Simulation summary

Task: estimate the r²SCAN result for niobium diantimonide [C2/m].
Answer: volume 22.9 Å³/atom
Measurements on it find a volume of 22.35 Å³/atom (diffraction).

Q: What does r²SCAN give for N4Tb3Y [Cmmm]?
A: The volume is 14.9 Å³/atom.

Q: What does r²SCAN+rVV10 give for NaSbTe2 [R-3m]?
A: The volume is 31.0 Å³/atom.

Task: estimate the r²SCAN result for Cu4Sn6Zr3 [I4/mmm].
Answer: volume 19.6 Å³/atom